Compound	Space group	Case	expt.	Functional	Remark	Result
N2TaV	No. 187	biaxially strained by +2% in the (0001) plane, cell otherwise fixed	-	PBEsol	without LO-TO splitting	highest Γ-point phonon frequency 618 cm^-1
SrCaAl4Si4	P2/m	-3% biaxial strain in the (001) plane	-	RPBE	doubtful	density of electronic states g(E) within roughly 0.2 eV on either side of the Fermi level 0.090 states/eV per atom
ordered Hg0.5Zn0.5Te	No. 160	-	-	PET-MAD-S 1.6 (machine-learned potential)	-	elastic stiffness constant C44 16.07 GPa; Poisson's ratio from the Hill-averaged bulk and shear moduli 0.319; polycrystalline longitudinal sound velocity 3.120 km s⁻¹; shear sound speed (polycrystalline) 1.607 km s⁻¹; Debye temperature derived from elastic moduli 168.9 K
S4SnV	No. 65	P = 2 GPa	-	PBEsol	-	maximum first-shell S–neighbour separation r_max 2.863 Å; volumetric change -2.160 %
CdZnTe2	P-4m2	-	-	PBEsol	-	unit-cell parameter a 4.425 Å; unit cell dimension c 6.314 Å; D_calc 5.814 g/cc; mean nearest-neighbour distance 2.683 Å; min. Cd–1NN distance 2.793 Å; maximum first-shell Cd–neighbour separation r_max 2.793 Å
tistarite (O3Ti2)	-	+1% biaxial strain parallel to (10-10)	unstrained O3Ti2 (R-3c): volume 10.53 Å³/atom (diffraction)	MACE-MPA-0 (machine-learned potential)	-	V/N 10.6 Å³/atom
B2 BePd	-	-	-	r2SCAN+SOC	-	density of electronic states g(E) within roughly 0.2 eV on either side of the Fermi level 0.398 states/eV per atom; mean carrier speed at the Fermi energy 6.220 10⁵ m/s
GeO6Sb2	No. 146	with the lattice vectors of SnSb2O6	-	SevenNet-l3i5 (machine-learned potential)	-	B_0 33 GPa